MgBeZn2S4 [R3m], [1-100] axis strained by +2.4%, remaining dimensions unchanged | PET-MAD-S 1.6 (machine-learned potential) | ΔE vs. the undeformed cell: 3.858 meV/atom | σ_uniaxial (tensile > 0): 2.675 GPa
Co6TiSiGe5 [P6mm] | LDA | total magnetic moment per atom: 0.0 μB/atom
Cs2Ge2Cl3Br3 [P-4m2], 1 GPa | HSE06 | calculated smallest direct gap: 1.181 eV
La2YScO6 [P3m1] | SCAN | mean atomic volume: 14 Å³ per atom
CdZnSn2O6 [R3], under biaxial strain of -0.75% in the (10-10) plane | PBE | calculated bandgap: 1.2 eV
GdLaAg4Sn4 [P4mm] | PBEsol | highest spin moment of any atom: 6.748 Bohr magnetons
Al3As2Sb [P3m1] | SevenNet-0+D3(BJ) (machine-learned potential) (remark: without LO-TO splitting) | maximum zone-center phonon frequency (no LO-TO splitting): 342 1/cm
α-MgCl2 [R-3m] | PBE+D3(BJ) | unit-cell parameter a: 3.616 Å | c: 17.56 Å | ρ: 2.385 g/cm^3 | mean NN distance: 2.500 Å [experiment: a = 3.632, c = 17.795 Å, density 2.325 g/cm³ (chloromagnesite)]
Al2ZrO5 [Cmcm], under biaxial strain of +1% in the (001) plane | LAK | me*: 1.43 mₑ
LaPd2Ga3 [P6/mmm], under biaxial strain of +2.4% in the (10-10) plane | PBEsol | DOS within ~0.2 eV of EF: 0.401 states/eV per atom | ΔE vs. the undeformed cell: 13.41 meV/atom | average in-plane stress (tensile positive): 4.719 GPa
SnCO4 [I-4], under biaxial strain of +1.2% in the (001) plane | PBE | strain perpendicular to the (001) plane: -1.875 %
Mg3ZnS2Se2 [I4/mmm], under uniaxial strain of +1.5% in the [100] direction | PBE | c: 10.69 Å | ρ: 3.900 g/cm^3 | mean NN distance: 2.648 Å | d_min(Se–first shell): 2.654 Å | distance from selenium to the furthest atom in its first coordination sphere: 2.704 Å | avg. transverse strain εT: -0.369 %
HfPtSe4 [C2/m], under biaxial strain of -1.5% in the (100) plane | rev-vdW-DF2 | DOS within ~0.2 eV of EF: 0.153 states/eV per atom | ΔE vs. the undeformed cell: 3.819 meV/atom | average in-plane stress (tensile positive): -1.675 GPa
FeCoB2 [I-4m2] | SevenNet-l3i5 (machine-learned potential) (remark: without LO-TO splitting) | maximum zone-center phonon frequency (no LO-TO splitting): 639 1/cm
Ga4Se3S [P3m1] | PBE+D3(BJ) | C33: 38.71 GPa | C44: 9.43 GPa
half-Heusler TiNiSn | LDA | polycrystalline Poisson's ratio ν (Hill average): 0.282 | longitudinal sound velocity vl (polycrystalline): 5.928 km s⁻¹ | aggregate shear-wave velocity VS: 3.265 km s⁻¹ | Debye temperature from elastic constants: 425.6 K [experiment: Poisson's ratio 0.271 (half-Heusler, polycrystal, RUS), Debye temperature 417 K (calorimetric, low-temperature specific heat)]
Ag9InSnBi [Amm2], +1.5% uniaxial strain along [100], other dimensions held | PBEsol | mean NN distance: 2.905 Å | d_min(Ag–first shell): 2.879 Å | distance from silver to the furthest atom in its first coordination sphere: 3.111 Å
Pb8SeTe7 [C2/m], -1.6% uniaxial strain along [010] | PBE | directionally averaged hole effective mass (harmonic mean): 0.129 mₑ | ΔE vs. the undeformed cell: 1.313 meV/atom | σ_uniaxial (tensile > 0): -0.746 GPa
WSSe, two-dimensional crystal | PBEsol (remark: without LO-TO splitting) | maximum zone-center phonon frequency (no LO-TO splitting): 419 1/cm
Ba2YGaTe5 [Cmc2_1], under uniaxial strain of -3.6% in the [001] direction | LDA | ΔE vs. the undeformed cell: 3.871 meV/atom | σ_uniaxial (tensile > 0): -1.085 GPa
WS2, two-dimensional crystal, +2% equibiaxial in-plane strain | PBE | electron affinity: 4.2 eV
ReO3-type WO3 | PBE | polycrystalline Poisson's ratio ν (Hill average): 0.270 | longitudinal sound velocity vl (polycrystalline): 7.653 km s⁻¹ | aggregate shear-wave velocity VS: 4.293 km s⁻¹ | Debye temperature from elastic constants: 588.9 K [experiment: WO3 (phase not stated): Debye temperature 380 K (1 to 55 K, calorimetric, heat capacity)]
SnMgTe2 [P-6m2] | PBE+D3(BJ) | mean atomic volume: 38 Å³ per atom
SiGe5N8 [Pm], +1.5% (010) biaxial strain, out-of-plane dimension fixed | BLYP (remark: doubtful) | directionally averaged hole effective mass (harmonic mean): 3.654 mₑ